orthorhombic La₂TiO₅, +1% equibiaxial strain in (010) by DFT-PBEsol → volume 15.3 Å³/atom; vs experimental value: unstrained La2TiO5 (Pnma): volume 15.32 Å³/atom (diffraction)